Computed values

Experiment gives YbNiIn2 (Cmcm) a volume of 21.08 Å³/atom (diffraction). DFT (r2SCAN) predicts that YbNiIn2 (Cmcm) has an atomic volume of 20.7 Å³ per atom.
PET-OMat-S (machine-learned potential) gives Nb2Pt7 (C2/m) an atomic volume of 16.6 Å³ per atom.